W₃Nb₃PtAg (space group #47) / GGA-PBEsol / elastic Debye temperature θD: 271.7 K
CrFeNi₂ (space group #47) / MACE-MPA-0 (machine-learned potential) / elastic Debye temperature θD: 522.4 K
Ca₃VO₄ (space group #221) / GGA-PBEsol / elastic Debye temperature θD: 675.0 K
TaMoC₂ (space group #123) / r²SCAN / elastic Debye temperature θD: 615.3 K
Li₂TaSbO₆ (space group #146) / GGA-PBEsol / elastic Debye temperature θD: 601.1 K
In3AlSb2P2 (space group Amm2) / GGA-PBE (remark: doubtful) / elastic Debye temperature θD: 246.8 K
B3 HfN / PET-OMAD-S (machine-learned potential) / elastic Debye temperature θD: 355.4 K; vs lab value: HfN (NaCl type, Fm-3m): Debye temperature = 291 K (298 K, diffraction, X-ray Debye-Waller factors)
Ni (space group Fm-3m) / r²SCAN / elastic Debye temperature θD: 515.5 K; vs lab value: Debye temperature = 450 K (face-centered cubic, calorimetric, low-temperature specific heat)
marcasite-type RuSb2 (space group Pnnm) / r²SCAN / elastic Debye temperature θD: 373.9 K; vs lab value: Debye temperature = 359 K (single crystal, calorimetric, specific heat)
Ag₂Se (space group #63), started as Pnma / SevenNet-0 (machine-learned potential) / elastic Debye temperature θD: 117.6 K; vs lab value: Ag2Se (P212121): Debye temperature = 141 K (298 K)
KNa₂AsO₄ (space group #121), on the lattice of KAg2AsO4 / GGA-PBEsol / elastic Debye temperature θD: 357.9 K
ordered AlP₀.₂₅As₀.₇₅ (space group #8) / SevenNet-0 (machine-learned potential) / elastic Debye temperature θD: 389.5 K
BaSnZr₂O₆ (space group #25) / GGA-PBEsol / elastic Debye temperature θD: 445.5 K
DyPtBi (space group #216) / r²SCAN / elastic Debye temperature θD: 211.2 K
ordered AlP₀.₅As₀.₂₅Sb₀.₂₅ (space group #8) / GFN1-xTB (tight binding) / elastic Debye temperature θD: 339.1 K
ordered In₀.₄Ga₀.₆Sb (space group #5) / r²SCAN+SOC / elastic Debye temperature θD: 237.3 K
Pb₃SnTe₄ (space group #65) / DFT-LDA / elastic Debye temperature θD: 206.4 K
TlNiSb2 (space group P-4m2), on the lattice of TlAlSb2 / vdW-DF-cx / elastic Debye temperature θD: 105.8 K
LiAlSe₂ (space group #166) / DFT-LDA / elastic Debye temperature θD: 386.6 K
SnO₂ (space group #60), on the lattice of PbO2 / r²SCAN / elastic Debye temperature θD: 466.0 K; vs lab value: unstrained SnO2 (rutile, P42/mnm): Debye temperature = 554.8 K (298 K, from elastic constants, Hill average of measured single-crystal constants)
B₂Al₃P₄As (space group #160) / GGA-PBEsol / elastic Debye temperature θD: 568.5 K
ordered Sr₀.₅Ca₀.₅Te (space group #123) / PBEsol+D3 / elastic Debye temperature θD: 245.7 K
ScAlO₃ (space group #221) / rigid-ion Morse (force field) / elastic Debye temperature θD: 805.3 K
Ga₆P₃As₂Sb (space group #1) / MACE-MPA-0+D3(BJ) (machine-learned potential) / elastic Debye temperature θD: 333.7 K